crystal & symmetry & case & measured & functional & remark & result \\
\hline
Be$_2$LiNaF$_6$ & C2/c, no. 15 & - & - & HSE06 & - & calculated energy band gap 10.18 eV \\
AlPbLiS$_4$ & I$\bar{4}$, no. 82 & - & - & r2SCAN & - & net spin moment 0.00 μ_B/atom \\
GeAs$_4$Te$_7$ & P$\bar{3}$m1, no. 164 & - & - & r²SCAN with independent particles and optB86b-vdW's gap & - & ε$_∞$ (IPA) 85.24; spread of the absorption onset energy E$_{onset}$ between polarisations 0.00 eV \\
Rh$_2$Li$_3$ & I4/mmm, no. 139 & - & - & r2SCAN & - & E$_{form}$ 0.32 eV per atom \\
Pb$_2$Tl$_2$Ge$_2$O$_7$ & P$\bar{3}$m1, no. 164 & - & - & r2SCAN & - & r2SCAN electronic dielectric constant 4.39 \\
BiRbCs$_2$Cl$_6$ & R$\bar{3}$, no. 148 & - & - & r²SCAN, of the electrons alone & - & linear birefringence 0.004; optical refractive index 1.659 \\
BaB$_2$C$_6$ & Fmm2, no. 42 & - & - & r2SCAN & - & net spin moment 0.00 μ_B/atom \\
TlCa2BiS4 & Cmmm & - & - & r²SCAN with spin-orbit coupling & - & E$_{inv}$ (r2SCAN, negative for inverted bands) -0.03 eV \\
Ga$_2$CaP$_2$ & P6$_3$/mmc, no. 194 & - & - & r2SCAN & - & highest Γ-point phonon frequency without LO–TO splitting 333 cm⁻¹; frequency ω of the phonon with the highest infrared intensity 302 cm⁻¹; relative contribution of the strongest band to the total infrared intensity 62 %; maximum IR mode intensity 1646 km/mol per formula unit; volume-normalized sum of all IR mode intensities 25.18 km/mol per Å³ \\
LiCuNb2O6 & R3 & - & - & r²SCAN+rVV10 & - & mean atomic volume 10.7 Å3/atom \\
SrNi4Sn2 & I4/mcm & element: Sn & - & PET-MAD, harmonic, on a structure that the potential relaxed and DFT didn't & - & minimum optical mode frequency at Γ from a machine-learning force field (MLFF, imaginary modes negative) 69 cm⁻¹; MLIP highest zone-center phonon frequency without the non-analytical correction 255 cm⁻¹; lowest cell-doubling zone-boundary phonon frequency (MLIP, imaginary modes shown as negative) -20 cm⁻¹; most negative phonon frequency (MLIP, 0 if no imaginary modes) -20 cm⁻¹; highest phonon wavenumber calculated with a machine-learning force field 257 cm⁻¹ \\
tellurium trioxide & R$\bar{3}$c, no. 167 & - & - & a calculation of effective masses (r²SCAN on HSE06's structure, without spin-orbit coupling) & - & hole effective mass in the lightest direction 2.58 m₀; hole effective mass in the heaviest direction 4.51 m₀; splitting between the top two valence bands at the VBM 0.07 eV; smallest vertical gap to the next band up among states near the conduction band edge 5.00 eV; minimum energy spacing between the highest and second-highest valence bands near the band edge 0.00 eV \\
Pt$_2$PdZnO$_6$ & Cmmm, no. 65 & - & - & PBEsol, Reuss's bound at 300 K & - & B$_R$ (300 K, PBEsol) 206 GPa \\
lanthanum vanadate & P2$_1$/c, no. 14 & - & optical gap = 3.4 eV (roughly, from a Tauc plot that assumes an indirect gap, at room temperature, by diffuse reflectance, on a polycrystal) & HSE06 & - & calculated energy band gap 5.15 eV \\
ZrCuGe & Pnma & (112) surface & - & r2SCAN & - & electron work function 4.25 eV \\
sodium iodate & Pnma, no. 62 & - & - & HSE06 & - & calculated smallest valence-to-conduction band separation at the same k-point 5.36 eV \\
Ga$_2$LiKAs$_2$ & P$\bar{6}$m2, no. 187 & - & - & r²SCAN with spin-orbit coupling & - & E$_{inv}$ (r2SCAN, negative for inverted bands) 0.35 eV \\
Rh2IrH & P-3m1 & - & - & r2SCAN & - & mean atomic volume 11.0 Å3/atom \\
Li2CdSe2 & P3m1 & - & - & HSE06 & - & calculated energy band gap 2.08 eV \\
BiSr$_2$SbO$_6$ & R$\bar{3}$, no. 148 & - & - & DD-r²SCANH with spin-orbit coupling & - & DD-r²SCANH direct–fundamental gap difference E$_g$,dir − E$_g$ 0.76 eV \\
BiGeO2(AsO4) & P1 & - & - & HSE06 & - & E$_{form}$ -1.35 eV per atom \\
LiSbTe & F$\bar{4}$3m, no. 216 & wavelength: 250, thickness: 10 & - & r2SCAN & - & color coordinate a* 0.00; color coordinate b* 1; chroma in the L*a*b* color space 1; fraction of incident solar radiation absorbed by a flat surface 4 %; visible light transmittance of a 10 nm thick film 39 %; width of the spectral range with hyperbolic behavior 0.00 eV \\
CuSe2Br & P21/c & - & - & HSE06+D3 & - & calculated smallest valence-to-conduction band separation at the same k-point 2.00 eV; ρ 5.37 g cm⁻³; E$_{compound}$ − E$_{competing}$ phases -5 meV atom⁻¹ \\
Ba3N4 & C2 & - & - & r²SCAN+rVV10 & - & minimum plasma energy over polarizations 0.56 eV; fraction of incident solar radiation absorbed by a flat surface 47 %; quasi-static Q$_{LSPR}$ (−ε$_1$/ε$_2$) at 633 nm 0.00; reflectance R at λ = 633 nm 51 %; daylight transmittance at a film thickness of 10 nm 71 %; ΔR between polarizations at 633 nm 47 points \\
Mg(ClO2)2 & Ccce & - & - & r²SCAN+rVV10 & - & ρ 3.01 g cm⁻³; atomization energy per atom 2.99 eV per atom \\
KLaZr2O6 & Cm & - & - & HSE06 & - & calculated energy band gap 5.28 eV \\
lanthanum aluminum oxide & Imma, no. 74 & - & - & r2SCAN & without LO-TO splitting & maximum zone-center phonon frequency (no LO-TO splitting) 767 cm⁻¹ \\
Bi$_2$Te & P$\bar{3}$m1, no. 164 & wavelength: 250, thickness: 10 & - & PBEsol & - & reflectance R at λ = 250 nm 42 %; quasi-static Q$_{LSPR}$ (−ε$_1$/ε$_2$) at 250 nm 0.69; CIE 1976 lightness (L*) 92; color coordinate a* 0.00; color coordinate b* 0.00; chroma in the L*a*b* color space 0.00 \\
Au$_3$Na$_2$KH$_9$ & I4/mmm, no. 139 & - & - & r2SCAN & - & E$_{form}$ -0.17 eV per atom \\
Ga$_2$Mg & I4$_1$/amd, no. 141 & - & Ga2Mg (P63/mmc): volume = 19.01 Å³/atom (diffraction) & r2SCAN & - & mean atomic volume 18.1 Å3/atom \\
Zr5Pb3Se & P63/mcm & - & - & linear response in r²SCAN & - & electron-phonon coupling constant λ 0.23 \\
CdHSI & Pmn2$_1$, no. 31 & - & - & HSE06 & - & calculated smallest valence-to-conduction band separation at the same k-point 2.45 eV \\